{"compound": "ordered CoNiGe0.5Si0.5", "space_group": "P4mm", "method": "HSE06", "density of states within about 0.2 eV of the Fermi energy [states/eV per atom]": 0.316, "spin polarization around the Fermi energy [%]": 26.46, "largest local spin magnetic moment μ_spin [μ_B]": 1.837}
{"compound": "Li2MnSiSe4", "space_group": "I-42m", "method": "PBEsol+SOC", "electron effective mass [m_0]": 1.66}
{"compound": "Fe-Al compound Fe3Al", "space_group": "Fm-3m", "method": "PBEsol+DMFT", "largest local d moment surviving at long times in the paramagnet [μ_B]": 2.209, "largest instantaneous d-electron local moment [μ_B]": 2.537}
{"compound": "potassium palladium mercury chloride (K2PdHg2Cl8)", "space_group": "C2/m", "system": "(100) in-plane biaxial strain of +3%", "method": "r²SCAN", "remark": "doubtful", "harmonic mean of the directional hole effective masses [m_0]": 4.739}
{"compound": "hexagonal ZrO", "system": "(0001) in-plane biaxial strain of +1.5%", "method": "PBEsol", "V/N [Å³ per atom]": 12.7, "lab value": "unstrained ZrO (Fm-3m): volume = 12.33 Å³/atom (diffraction)"}
{"compound": "scheelite-type SmAsO4", "method": "r²SCAN", "calculated band gap [eV]": 1.11}
{"compound": "Co-Ni-Al compound CoNi4Al5", "space_group": "P3m1", "system": "(0001) in-plane biaxial strain of -2.4%", "method": "PBEsol", "net spin moment [μB per atom]": 0.12}
{"compound": "Fe", "space_group": "Fm-3m", "system": "+0.5% uniaxial strain along [111]", "method": "EAM (force field)", "total energy per atom referenced to zero strain [meV per atom]": 0.023, "longitudinal stress in uniaxial tension (+) or compression (−) [GPa]": 0.132}
{"compound": "Hf4WS4Se6", "space_group": "P3m1", "method": "rev-vdW-DF2", "V/N [Å³ per atom]": 22.7}
{"compound": "Au-Zn compound Au4Zn5", "space_group": "I4/mmm", "method": "r²SCAN", "mass density [g cm⁻³]": 13.18, "⟨dNN⟩ [Å]": 2.718, "a-axis lattice constant [Å]": 8.797, "length of lattice vector c [Å]": 3.630, "average Au-site bond length (12 nearest neighbors) [Å]": 2.823}
{"compound": "scandium nickel chromium oxide (ScNiCr2O6)", "space_group": "R3", "method": "r²SCAN", "net spin moment [μB per atom]": 0.30}
{"compound": "GeCO4", "space_group": "I-4", "method": "HSE06", "calculated direct gap Eg,dir [eV]": 7.517, "median of the energy distribution of optical transitions [eV]": 14.39}
{"compound": "BaHSeBr", "space_group": "P6_3mc", "method": "AM05", "remark": "without LO-TO splitting", "top zone-centre optical mode [cm-1]": 2342}
{"compound": "magnesium titanium tin oxide (Mg4TiSnO8)", "space_group": "P-1", "method": "PBEsol", "V/N [Å³ per atom]": 12.2}
{"compound": "LaAg2BiO2Se2", "space_group": "P4mm", "method": "PBEsol", "calculated band gap [eV]": 0.46}
{"compound": "ordered ScAgCuIn0.5Ga0.5", "space_group": "P-4m2", "method": "r²SCAN", "heat of formation [eV/atom]": -0.32}